Simulation summary

Rh2 Sc1 Ti1 (P4/mmm) by PET-OMat-S (machine-learned potential) => bulk modulus B 148 GPa
Bi2 In1 Zn2 (I4/mmm), constrained to the Zn2InSb2 lattice by HSE06 => calculated energy band gap 0.00 eV
cubic perovskite SrNbO3, (111) in-plane biaxial strain of +1.6% by PBEsol => density of states within about 0.2 eV of the Fermi energy 0.239 states/eV per atom, strain-induced change in total energy 5.055 meV/atom, mean in-plane normal stress in the tension-positive convention 4.066 GPa
Li2CN2 (I4/mmm), -1% biaxial strain in the (001) plane by optB88-vdW => CBM effective mass 0.80 m₀
Al2 Co1 Cu1 Ni1 (P3m1), external pressure of 12 GPa by PBEsol => density of states within about 0.2 eV of the Fermi energy 0.531 states/eV per atom
Au1 Ba1 (Pm-3m) by PBEsol => speed of sound (longitudinal, polycrystalline) 2.584 km/s, vt (polycrystal) 1.332 km/s, Debye temperature derived from elastic moduli 142.8 K
Bi1 Ge3 Sc1 Te6 (R3m), external pressure of 2 GPa by rev-vdW-DF2 (remark: doubtful: the average over energy may be far from the value at the Fermi level itself, and can even change the other way) => density of states within about 0.4 eV of the Fermi energy 0.319 states/eV per atom
Fe2 Ga2 Ir2 Ti1 Zr1 (I222) by MS-B86bl (remark: doubtful: it includes the strain energy of another functional's geometry) => total energy minus that of the P-4m2 configuration in which 100% of pairs are unlike 92.66 meV/atom
Al2 In1 (P-3m1), (0001) in-plane biaxial strain of -3% by vdW-DF-cx => density of states within about 0.2 eV of the Fermi energy 0.401 states/eV per atom, Fermi velocity averaged over the Fermi surface 12.96 10⁵ m/s
Co1 Zn1 (Pmmn), constrained to the PdZn lattice by SCAN+rVV10 => density of states within about 0.2 eV of the Fermi energy 0.545 states/eV per atom, Fermi velocity averaged over the Fermi surface 4.348 10⁵ m/s, near-EF spin polarization -39.06 %, maximum local spin moment 1.646 μB
Ge1 O6 Sn2 Zn3 (P4mm), external pressure of 1 GPa by LDA (remark: doubtful) => harmonic average of the effective mass of holes over crystal directions 0.980 m₀
diniobium pentoxide (P-1) by rev-vdW-DF2 => mean atomic volume 13.3 Å3/atom; vs measured: Nb2O5 (C2/c): volume 11.91 Å³/atom (diffraction)